Simulation summary

[HSE06 hybrid DFT] InAl2P3 [Imm2], (010) facet, slab thickness = 17.8 Å: computed energy band gap = 1.66 eV
[PBE0@PBE] α-quartz SiO2 [P3221], (0001) facet, slab thickness = 9.1 Å: computed energy band gap = 6.41 eV; vs observed: bulk SiO2 (hexagonal, P3121): band gap 8.9 eV (direct)
[HSE06 hybrid DFT] Ge2ScSbTe5 [Cm], (010) facet, slab thickness = 11.9 Å: computed energy band gap = 1.17 eV
[DFT (PBE)] Si2CGe [R3m], (11-20) facet, slab thickness = 3.4 Å: computed energy band gap = 0.59 eV
[LDA (VWN)] Zr2TiNb3 [P-6m2]: computed energy band gap = 0.00 eV
[RPBE] antifluorite Li2O, (111) facet, slab thickness = 7.9 Å (remark: doubtful): computed energy band gap = 3.48 eV; vs observed: bulk Li2O (Fm-3m): optical gap 6.6 eV (optical absorption)
[PBE0] MgCdI4 [P21/m]: computed energy band gap = 4.22 eV
[HSE03] TiSiC2 [R3m], (11-20) facet, slab thickness = 9.6 Å: computed energy band gap = 1.32 eV
[HSE06 hybrid DFT] ZnCd3O4 [P-43m]: computed energy band gap = 1.19 eV; vs observed: ZnCd3O4 (alloy, Fm-3m): optical gap 2.8 eV
[DFT (PBEsol)] ZrTiO4 [P21/m]: computed energy band gap = 3.04 eV; vs observed: ZrTiO4 (alloy, Pbcn): band gap 3.65 eV (diffuse reflectance at room temperature)
[AM05] In2O3 [P3121], (0001) facet, slab thickness = 7.4 Å: computed energy band gap = 0.69 eV; vs observed: bulk In2O3 (Ia-3): band gap 2.95 eV (ceramic, diffuse reflectance)
[SCAN] Ga4AlP5 [Imm2]: computed energy band gap = 1.90 eV
[DFT (PBEsol)] MoSSe [P63mc], nanosheet, 5L (remark: doubtful: so small a gap may close between the k-points): computed energy band gap = 0.02 eV; vs observed: MoSSe (P3m1): band gap 1.96 eV (film, 1 layer, 13 K, scanning tunnelling spectroscopy)
[DFT-LDA] CaC2-type LuC2, (100) facet, slab thickness = 8.8 Å: computed energy band gap = 0.00 eV; vs observed: bulk LuC2 (I4/mmm): band gap 0 eV (a metal, no gap)
[HSE03] TiWO5 [Pmn21]: computed energy band gap = 2.21 eV
[HSE06 hybrid DFT] Sb2Se2Te [R3m] (remark: doubtful: the step to a band edge, which was taken from another method's bands, may not hold here): computed energy band gap = 0.25 eV